DFT results

crystal, symmetry, system, functional, remark, maximum zone-center phonon frequency (no LO-TO splitting) [cm^-1], experimental value
alpha-Ti, -, +2.4% (0001) biaxial strain, GFN1-xTB (tight binding), without LO-TO splitting, 305, -
In2PAs, P-4m2, at 4 GPa, SevenNet-l3i5 (machine-learned potential), without LO-TO splitting, 330, -
wurtzite AlSb, -, "-4.5% equibiaxial strain in (0001), other strain components zero", DFT (PBEsol), without LO-TO splitting, 353, unstrained AlSb (F-43m): highest zone-centre phonon = 319 cm⁻¹ (infrared reststrahlen reflectivity)
ScCu2GaO4, P-3m1, -, DFT (PBE), without LO-TO splitting, 713, -